{"formula": "δ′-Ti₂N", "experimental value": "volume = 12.58 Å³/atom (diffraction)", "xc": "DFT-PBEsol", "volume per atom [Å³ per atom]": 12}
{"formula": "LuCu₄Ga", "sg": "Cmmm", "xc": "PET-OMAD-S (machine-learned potential)", "bulk modulus K [GPa]": 112}
{"formula": "BaYS₂F", "sg": "P4/mmm", "xc": "AM05", "mh* (harmonic average over directions) [m_e]": 0.546}
{"formula": "LuO", "sg": "P6₃/mmc", "case": "lattice parameters set to ScO values", "xc": "hybrid DFT (HSE06)", "DOS near EF (about ±0.2 eV) [states/eV per atom]": 0.227}
{"formula": "ScGaAl₂N₄", "sg": "P4̄2m", "case": "uniaxial strain ε = -4.5% along [001]", "xc": "PBEsol on HSE06 bands + SOC", "orientation-averaged electron mobility at 300 K [cm²/Vs]": 293.7, "μe along the stress axis at 300 K [cm²/Vs]": 300.8, "average μe perpendicular to the stress direction at T = 300 K [cm²/Vs]": 290.2}
{"formula": "Hf2Ta3Pt", "sg": "R-3m", "xc": "DFT (r2SCAN)", "calculated E_gap [eV]": 0.0}
{"formula": "Fe₂AlB₂", "sg": "Cmmm", "experimental value": "ordered moment = 1.3 μB (for Fe, at 8 K, by neutron diffraction, on a powder)", "xc": "r²SCAN+SOC", "DOS near EF (about ±0.4 eV) [states/eV per atom]": 0.198, "largest local spin magnetic moment μ_spin [μ_B]": 1.601, "maximum on-site orbital magnetic moment (absolute value) [μ_B]": 0.012}
{"formula": "Mg₂Sn₄Bi₃As", "sg": "Cm", "xc": "TASK", "DOS near EF (about ±0.4 eV) [states/eV per atom]": 0.305}